Simulation summary

gaseous RhMe3, name: trimethylrhodium by binary-encounter-Bethe (BEB) theory on Hartree-Fock orbitals with an ωB97M-V threshold (remark: not checked against measurements; Hartree-Fock's electronic state may differ from DFT's) -> total electron-impact ionization cross section at the peak 15.5 Å², E(σ_max) for electron-impact ionization 74 eV
solid C8H12O8Si (SMILES CC(=O)O[Si](OC(C)=O)(OC(C)=O)OC(C)=O), molecular crystal, space group P-421c, 2 formula units per primitive cell by PBE0-D4//rev-vdW-DF2 (remark: the same calculation in rev-vdW-DF2 missed its lab check on differences between like compounds) -> sublimation energy at 0 K without ZPE 120.8 kJ/mol, enthalpy change on sublimation at 298 K 115.6 kJ/mol, D4 dispersion correction to the static sublimation energy 100.6 kJ/mol
CuAl2 (copper dialuminide) (I4/mcm), freestanding 1.1 nm (100) film, 11 atomic layers, both faces Al-terminated and cut 1.09 Å above the next Al layer by r²SCAN -> g(EF), electronic density of states per atom at the Fermi level 0.310 states/(eV atom)
L12 MgAg3 (Pm-3m) by r²SCAN (remark: not checked against measurements) -> open-sheet share of the Fermi surface area 89 %, fraction of the total Fermi surface area in closed hole pockets 11 %
gas-phase reaction MoOF4 + SiH(OSiH3)3 → MoO(Si(OSiH3)3)F3 + HF, second reactant: a molecular model of a hydride; surface modeled: silica by ωB97X-D3(BJ) -> bond length r(Mo–F) (reactant 1, reacting bond) 1.84 Å, MBO(Mo–F) for the reacting bond in the first reactant 0.90, Hirshfeld charge of Mo in the first reactant 1.13 e, H–Si bond length (reacting bond, second reactant) 1.47 Å, Mayer bond order in reactant 2 of the H–Si bond involved in the reaction 0.97
the gas-phase dissociative ionization e⁻ + Ru(cod)(CO) → Ru(CO)⁺ + cod + 2 e⁻, cod: 1,5-cyclooctadiene by r2SCAN-D4//ωB97X-D3(BJ) (remark: not checked against measurements) -> 0 K thermochemical limit for the reaction 10.72 eV
the gas-phase dissociation BaMe2⁺ → BaMe + CH3⁺ by ωB97M-V//ωB97X-D3(BJ) (remark: not checked against measurements) -> dissociation energy at 0 K 5.59 eV
Ta(HCl)(NH)Cl4(ads) on nitrogen-terminated ε-TaN(10-11) by r2SCAN+rVV10//rev-vdW-DF2 (remark: the same calculation in rev-vdW-DF2 missed its lab check) -> ΔEf [Ta(s), HCl(g), NH3(g), H2(g) reference] -7.64 eV
pristine monoclinic ZrO2(-111), etch step *ZrF2 + *O + HF(g) → *ZrF2-F + *O-H (HF splitting its H-F bond; once the site has reacted with 2 HF), 1.33 nm² cell by r2SCAN+rVV10 -> ZPE correction to the adsorption energy before reaction 0.07 eV
antipolar o-ZrO2 (Pbca) with 12.5% Er cation substitution compensated by 3.12% vacancies on the O sublattice, stress-free, one quasi-random Zr28Er4O62 cell by r²SCAN (remark: not checked against measurements; a more distorted form of the stress-free polar phase is lower) -> ΔE relative to the polar Pca2_1 phase -15.0 meV per formula unit
non-crystalline SiO2 with 4.1 surface OH groups per square nanometer, reaction OH* + AcOH → OAc* + H2O (AcOH = acetic acid), 1.45 nm² cell by HSE06-D3(BJ)//r2SCAN+rVV10 (remark: r2SCAN+rVV10 missed its lab check on barriers; one patch of a glass that a learned potential made; the slab has a lower form) -> energy barrier with respect to the adsorbed state 1.16 eV, transition-state energy relative to the separated reactants 0.04 eV
H interstitial in amorphous In-Ga-Zn-O (In:Ga:Zn = 4:2:3), mean over 3 sites with 3 In around the hydroxyl's O by HSE06 (remark: a learned potential made the glass; not checked against measurements) -> lowest single-hop barrier, charge +1, proton hopping to another O 0.75 eV
low-density a-InGaZnO4 (ρ = 5.24 g/cm³), O atom (bonded to 1 In, 1 Ga and 2 Zn at 1.91 to 2.27 Å), defect-free, quenched sample 6 by HSE06 on r2SCAN geometries (remark: such values missed their lab check; a learned potential made the glass) -> NQCC C_Q for ¹⁷O -3.86 MHz
Ta(N(CH3)2)* → Ta* + N(CH3)2* on the Si-terminated TaSi2(10-12) surface by rev-vdW-DF2 (remark: this method missed its lab check; the surface itself rearranges) -> activation barrier relative to the adsorbed reactant 1.22 eV
gaseous AlMe3(NMe3)⁺, doublet, cation of: trimethyl(trimethylamine)aluminium by ωB97X-D3(BJ) -> shortest central atom–ligand distance d(Al–C) 1.937 Å, longest Al–C distance from the central atom to a ligand 2.352 Å, Al–N distance 1.989 Å, minimum bond angle θ(C–Al–C) 97 deg, widest C–Al–C angle 132 deg, smallest C–Al–N bond angle 102 deg
wet-etch step in which HF in water breaks the Ge-Sn bond of the GeSn cluster model GeH2(OH)-SnH3, 3 further explicit waters, etchant at 1 mol/L, associative path by ωB97M-V/SMD//B3LYP-D4 (remark: this method missed its lab check; the change with temperature is unreliable) -> Gibbs free energy of activation ΔG‡ at 80 °C for the greatest climb from the reactants or any previously reached minimum 123.6 kJ/mol, log10 of the pseudo-first-order Eyring rate constant per bond in s⁻¹ at 80 °C and 1 mol/L etchant -5.4
body-centered cubic wolfram by rev-vdW-DF2 -> volume 16 A^3/atom [expt.: volume = 15.85 Å³/atom (diffraction)]
TiN (titanium(III) nitride) (Fm-3m), random substitution of titanium by silicon, 2.9 per 100 lattice sites, or 6% of the Ti sites by LDA on PBEsol geometries -> g(EF), electronic density of states per atom at the Fermi level 0.39 states/(eV atom)
amorphous Si3N4 surface with 4.3 NH2 nm⁻² and 4.3 NH nm⁻², reaction N-H* + MoO2Cl2 → N-MoO2Cl* + HCl at a full inhibitor layer of 1,2,4-triazole (bound by triazole + NH2* → C2H2N3* + NH3; 3.4 per nm²), less one molecule per cell,, 1.16 nm² cell, gas at 10 Pa by transition-state theory on HSE06-D3(BJ)//r2SCAN+rVV10 (remark: not checked against measurements; its edge-sharing tetrahedra may be unusually reactive; one patch of a glass that a learned potential made; the slab has a lower form; with estimated vibrations) -> lg(r_net / s⁻¹) per site, competing pathways excluded, T = 250 °C -1.4, lg(r_net / s⁻¹) per site, competing pathways excluded, T = 400 °C -1.0, lg(r_net / s⁻¹) per site, competing pathways excluded, T = 550 °C -1.0
wz-AlN:Ca,Sn with 16.7% Ca and 16.7% Sn as percentages of all cation sites, stress-free, one quasi-random Al32Ca8Sn8N48 cell, single domain by LDA (remark: the same calculation in r2SCAN+rVV10 missed its lab check) -> piezoelectric modulus d33 9.3 pm/V, piezoelectric modulus d31 -4.2 pm/V, piezoelectric modulus d15 -5.5 pm/V, d33,f piezo coefficient of a clamped thin film (c-axis direction) 5.83 pm/V
acac adlayer on mixed Al/Ir-terminated IrAl(110), 1.02 nm² cell, acac: acetylacetonate by rev-vdW-DF2 (remark: lies above a mixture of thinner and denser layers in rev-vdW-DF2) -> electron work function at a surface coverage of 3.9 nm⁻² 2.85 eV, q_Bader per adsorbate (average, 3.9 nm⁻²) -1.00 e
Pd_Mo in free-standing monolayer 2H-MoTe2 by HSE06 (remark: may be a broken-symmetry spin state; such sites, shapes and spins missed their lab check) -> total spin magnetization for charge state -1 1 μ_B, total spin magnetization for charge state -2 0.0 μ_B
Ni-atom interstitial in amorphous SiCN:H film material with hydrogen concentration of 39 at.%, charge +2, Fermi level at mid-gap, mean over cells' lowest sites by DD-PBE0 on r2SCAN geometries (remark: not checked against measurements; the glass is a bond-switching model; the glass settled further in some cells; this method may prefer other sites) -> solution energy relative to a free Ni atom -0.14 eV
FSG (SiOF) with 7 at.% F (modeled as Si36F8O68), reaction Si-F + NH3 → Si-NH2 + HF of one molecule with one Si-F bond, at one 1.58 Å bond picked as typical, with the attacked Si bonded to F at 1.58, O at 1.61, O at 1.61 and O at 1.61 Å, and the leaving F to 1 Si by PBE0-D3(BJ) on r2SCAN+rVV10 geometries (remark: the glass is a bond-switching model) -> computed band gap Eg at Γ of the pristine host (no molecule present) 8.46 eV, computed HOMO–LUMO gap of the reactant-complex cell at Γ 8.09 eV, computed Eg(Γ) at the transition state 7.92 eV, computed Γ-point electronic gap of the cell in the reaction's final state 6.78 eV